## Ni1 Pd2 Pt1 Si4 [Pm, monoclinic], biaxially strained by -0.8% in the (001) plane
PW91 results
V/N: 14.5 A^3/atom

## phenacite-type germanium nitride, +1.2% strain applied along the [11̄00] axis
MACE-MPA-0+D3(BJ) (machine-learned potential) results
V/N: 12.5 A^3/atom

## rock-salt copper(I) iodide
PBE+D3(BJ) results
V/N: 22.5 A^3/atom
expt.: CuI (F-43m): volume = 27.74 Å³/atom (diffraction)

## Bi1 Ge1 S4 Sb1 [I4̄m2, tetragonal]
PET-OMAD-S (machine-learned potential) results
V/N: 23.2 A^3/atom

## B1 In1 Sb2 [P3m1, trigonal], at 1.5 gigapascals
PBEsol results
V/N: 24.6 A^3/atom

## ordered In₀.₂Ga₀.₈P [R3m, rhombohedral], at 1 gigapascals
SCAN results
V/N: 21.0 A^3/atom

## Ga1 Ti2 [P6₃/mmc, hexagonal]
PBEsol results
V/N: 15.7 A^3/atom
expt.: volume = 16.15 Å³/atom (diffraction)

## Fe2 Ge1 S2 Se1 [Pc, monoclinic], -1.6% strain applied along the [001] axis
PBEsol results
V/N: 13.9 A^3/atom

## Hg1 Y1 [Pm3̄m, cubic]
r²SCAN results
V/N: 25.5 A^3/atom
expt.: volume = 24.92 Å³/atom (diffraction)

## ordered ZnS₀.₅Se₀.₅ [Cm, monoclinic], biaxially strained by -0.5% in the (100) plane
PBEsol results
V/N: 20.6 A^3/atom

## beta-antimony telluride
PBE+D3(BJ) results
V/N: 30.8 A^3/atom
expt.: Sb2Te3 (R-3m): volume = 31.97 Å³/atom (302 K, diffraction)

## Ta2W3CN4 [Amm2]
PBEsol results
V/N: 10.3 A^3/atom

## ZrTiTaN3 [P3m1]
PBE results
V/N: 10.8 A^3/atom

## AlAsO4 [I-4]
MACE-MPA-0+D3(BJ) (machine-learned potential) results
V/N: 16.6 A^3/atom
expt.: AlAsO4 (P3121): volume = 13.61 Å³/atom (173 K, diffraction)

## Co2 Ni1 Ru1 Si8 [P2/m, monoclinic], biaxially strained by -0.5% in the (001) plane
GFN1-xTB (tight binding) results
V/N: 14.5 A^3/atom

## zinc metasilicate (ZnSiO₃) [C2/m, monoclinic], +3% strain applied along the [010] axis
LDA results
V/N: 9.3 A^3/atom
expt.: unstrained ZnSiO3 (C2/c): volume = 11.05 Å³/atom (diffraction)

## Ba2 La1 Na1 O12 Ti4 [P4/mmm, tetragonal]
SevenNet-0 (machine-learned potential) results
V/N: 12.5 A^3/atom

## SrFeCrF7 [C2/c]
PBE+U results
V/N: 13.2 A^3/atom

## Hf1 O4 Sn1 [P3̄m1, trigonal]
PBE+D3(BJ) results
V/N: 13.8 A^3/atom

## Co1 Cu3 Ni2 Sn2 [Pm, monoclinic], -1.5% strain applied along the [100] axis
PBEsol results
V/N: 12.9 A^3/atom

## Ir3 O8 W1 [R3̄, rhombohedral], biaxially strained by +1.2% in the (0001) plane
PET-OMAD-S (machine-learned potential) results
V/N: 9.8 A^3/atom

## TiIr2Al [P4/mmm]
RPBE results
V/N: 14.8 A^3/atom

## Hf2Mo2CN3 [P-6m2], +1.5% uniaxial strain along [11-20]
PBEsol results
V/N: 11.0 A^3/atom

## Cl6 Cr1 Mn1 [R3, rhombohedral]
rev-vdW-DF2 results
V/N: 22.0 A^3/atom